DFT results

When Ga substituting for Al (site 1 of 6) in Ni3CuAl6 [P3m1] (4.17% Ga) is calculated with r2SCAN, the N(E) within ~0.4 eV of EF is 0.215 states/eV per atom.
We ran r2SCAN on neutral selenium on the tellurium site in Zr3SSe4Te [P3m1] (36-site supercell) (remark: doubtful: the average over energy may be far from the value at the Fermi level itself, and can even change the other way) and found that its N(E) within ~0.4 eV of EF is 0.123 states/eV per atom.
When a neutral S-on-Se antisite (site 1 of 4) in Cd4ZnSSe4 [R3m] (30-atom cell, from the pure elements) is calculated with LDA (remark: doubtful: it includes the strain energy of another functional's geometry), the formation energy E_f is -0.20 eV.
When calcium substituting for magnesium (4-fold site) in Mg2Zn4S5Te [P3] (substitution level 1/6) is calculated with PBEsol, the theoretical maximum bandgap in the neighbourhood of the Fermi energy is 2.185 eV and the theoretical HOMO-LUMO gap is 2.185 eV.
We ran r2SCAN on a neutral lead self-interstitial in Sc2PbZrO6 [R3] (30-atom supercell, referenced to the pure elements) and found that its formation energy E_f is 6.17 eV.
We ran LDA on a two-dimensional crystal of Ti2Te2P [R-3m] (thickness 1 layer) and found that its work function is 5.18 eV.
When AuCuSi [F-43m] is calculated with HSEsol (remark: doubtful), the N(E) within ~0.4 eV of EF is 0.335 states/eV per atom.
When SnPbSi6C4Ge4 [Amm2] is calculated with r2SCAN, the atomic volume is 16.8 Å³ per atom.
We ran optPBE-vdW on the (100) surface of RuCo2Ni2 [C2/m] (10.8 Å thin film) and found that its theoretical VBM–CBM gap is 0.00 eV.
We ran PET-OMAD-S (machine-learned potential) on AgSb3 [R-3m] and found that its atomic volume is 25.5 Å³ per atom.
When a neutral In vacancy (next to 6 In, 7 La and 1 Y) in La5YIn6 [C2/m] (24-atom cell) is calculated with r2SCAN, the N(E) within ~0.4 eV of EF is 0.725 states/eV per atom.
We ran PBEsol on a neutral gallium vacancy defect (next to 7 Rh and 1 Ru) in RuRh2Ga3 [P-3m1] (36-atom supercell, referenced to the pure elements) and found that its formation energy E_f is 2.39 eV.
When neutral calcium on the silver site in CaAgZn4 [F-43m] (24-site supercell) is calculated with HSE06, the N(E) within ~0.4 eV of EF is 0.301 states/eV per atom.
When the (10-11) surface of Au4In2Sb [R-3m] (9.3 Å thin film) is calculated with PBEsol (remark: doubtful: the cells may differ in a second way, such as a distortion that only some of them made, so their differences needn't come from the stated change), the surface energy per unit area is 0.54 J/m^2.
When nitrogen substituting for sulfur (site 5 of 10) in Ta2NbMo2S10 [P1] (substitution level 1/20) is calculated with HSE06+D3(BJ), the energy of substitution is 1.87 eV.
When germanium substituting for iron in LiLa2FeO6 [R-3] (substitution level 1/4) is calculated with PBEsol (remark: not the ground state), the energy of substitution is 0.07 eV.
When In substituting for Al (2-fold site) in FeAl5 [I4/mcm] (1 in 40) is calculated with vdW-DF2, the N(E) within ~0.4 eV of EF is 0.601 states/eV per atom.
When the (010) surface of Sr2ZnGeN [P21/m] (9.4 Å thin film) is calculated with optB88-vdW, the N(E) within ~0.2 eV of EF is 0.710 states/eV per atom.
We ran SCAN0 on Pb substituting for In in ScInS2 [R-3m] (1 in 7) (remark: doubtful) and found that its net spin magnetisation per cell is 0.250 μB and its largest local spin magnetic moment μ_spin is 0.061 μB.
When neutral iron on the manganese site (next to 4 Fe and 8 Mn) in CrMn5Fe2 [I4/mmm] (32-site supercell) is calculated with r2SCAN (remark: doubtful), the spin polarization around the Fermi energy is -38.15 %, the net spin magnetisation per cell is 72.25 μB and the largest local spin magnetic moment μ_spin is 3.574 μB.
When Sr2Rh3Pt [R-3m] is calculated with HSE06, the N(E) within ~0.4 eV of EF is 0.523 states/eV per atom.
We ran LDA on CaNiAsN [P4/nmm] (remark: doubtful: it includes the strain energy of another functional's geometry) and found that its formation enthalpy is -0.90 eV/atom.
When a (001)-oriented film of HfVO4 (film thickness ca. 10 Å, Miller indices {110} in the underlying tetragonal lattice, Se substitution at the outermost O positions) is calculated with LDA, the largest local spin magnetic moment μ_spin is 1.628 μB.
We ran r2SCAN on the (010) surface of Pb3S2Se [P21/m] (12.0 Å film) and found that its theoretical smallest direct gap is 1.585 eV.
When α-NiMoO4 [C2/m] is calculated with r2SCAN, the lattice parameter a is 9.559 Å, the lattice parameter b is 8.748 Å, the lattice parameter c is 7.626 Å and the conventional unit cell angle β is 114.0 °. In experiments on it, a = 9.592, b = 8.755, c = 7.655 Å (powder, X-ray diffraction, on the paper's own axes).
When a two-dimensional crystal of HfVS2Se2 [C2/m] (thickness 1 layer) is calculated with rVV10, the work function is 5.75 eV.
When tetragonal Fe2B [I4/mcm] is calculated with HSE06, the N(E) within ~0.4 eV of EF is 0.301 states/eV per atom, the spin polarization around the Fermi energy is -19.04 % and the largest local spin magnetic moment μ_spin is 2.817 μB. Experiment gives it an ordered moment of 1.9 μB (tetragonal CuAl2-type, for Fe).
We ran LDA on Cd substituting for Al (site 2 of 4) in ScIn3Al4N8 [P3m1] (25% Cd) (remark: doubtful) and found that its net spin magnetisation per cell is 0.217 μB and its largest local spin magnetic moment μ_spin is 0.134 μB.
When lead substituting for platinum in PtIn2 [Fm-3m] (substitution level 1/8) is calculated with PBEsol, the N(E) within ~0.4 eV of EF is 0.373 states/eV per atom.
When neutral phosphorus on the indium site (site 2 of 3) in In4GaAl3P8 [Cm] (32-atom supercell, referenced to the pure elements) is calculated with r2SCAN, the formation energy E_f is 2.55 eV.
We ran r²SCAN+rVV10 on antimony substituting for tellurium (site 2 of 2) in SrAl2Te4 [Cccm] (substitution level 1/24) and found that its theoretical maximum bandgap in the neighbourhood of the Fermi energy is 1.076 eV and its theoretical HOMO-LUMO gap is 0.319 eV.
We ran mBEEF on aluminum substituting for germanium in Nb4GeC2Sb [P-6m2] (substitution level 1/4) (remark: doubtful: it includes the strain energy of another functional's geometry) and found that its energy of substitution is 0.33 eV.